DFT results

compound, symmetry, case, functional, volume per atom [Å^3/atom], experiment
ordered Ba0.5Ca0.5FCl, "P4mm, No. 99", [001] axis strained uniaxially by +0.8%, DFT-LDA, 18.8, -
Li2MnF6 (lithium hexafluoromanganate(IV)), "P-31m, No. 162", -, CHGNet 0.3.0 (machine-learned potential), 10.4, Li2MnF6 (P-3m1): volume = 10.44 Å³/atom (diffraction)
TaMoS3Se, "P3m1, No. 156", -, PBE+D3(BJ), 18.6, -
MgCo3Cr8O16, "P-4m2, No. 115", -, PBE+U, 10.9, -
ScGdCuO4, "Cmcm, No. 63", -, MACE-MPA-0 (machine-learned potential), 12.2, -
BAlN2, P3m1, -, WC, 8.3, -
NbMoSe3Te, P3m1, -, DFT-LDA, 21.2, -
ZrSi2O6, "C2, No. 5", -, PET-MAD-S 1.6 (machine-learned potential), 15.5, -
Hf2CN, "P4/mmm, No. 123", -1.6% (001) biaxial strain, GGA-PBEsol, 11.5, -
WCrO6, Cmm2, -, GGA-PBE, 13.6, -
wurtzite BP, P63mc, -, r²SCAN, 11.6, BP (F-43m): volume = 11.77 Å³/atom (diffraction)
ordered TiSi0.5Ge1.5, "C2, No. 5", -, r²SCAN, 15.4, -
GeS2 (germanium(IV) sulfide), "P4_2/nmc, No. 137", -, PET-MAD-S 1.6+D3(BJ) (machine-learned potential), 22.4, GeS2 (I-42d): volume = 22.88 Å³/atom (diffraction)
CsTiOSe, "Pmm2, No. 25", -, GGA-PBE, 27.6, -
TaAlCSi, "R3m, No. 160", -, GGA-PBE, 13.3, -
ScAlO3 (scandium orthoaluminate), "R32, No. 155", -, DFT-LDA, 9.8, "ScAlO3 (Pnma): volume = 9.30 Å³/atom (293 K, diffraction)"
LiNbSO, "Pmm2, No. 25", -, GGA-PBE, 15.4, -
alpha-lead monoxide, "P4/nmm, No. 129", -, r²SCAN+rVV10, 19.9, "volume = 19.83 Å³/atom (295 K, diffraction)"
TlSbVO4, "P4_322, No. 95", -, PBE+U, 16.4, -
Mn2CoNiGe2, "P-6m2, No. 187", -0.5% (0001) biaxial strain, rev-vdW-DF2, 12.1, -
Co3NiSi8, "Cmmm, No. 65", [010] axis strained uniaxially by +1%, GFN1-xTB (tight binding), 13.9, -
AlN (aluminium nitride), "P6_3/mmc, No. 194", [11-20] axis strained uniaxially by +0.75%, GGA-PBEsol, 8.5, unstrained AlN (P63mc): volume = 10.43 Å³/atom (diffraction)
W3ReTe8, "P-6m2, No. 187", at 4.5 GPa, rVV10, 24.5, -
Li6SbBi, "R-3m, No. 166", -0.5% (0001) biaxial strain, SCAN, 17.8, -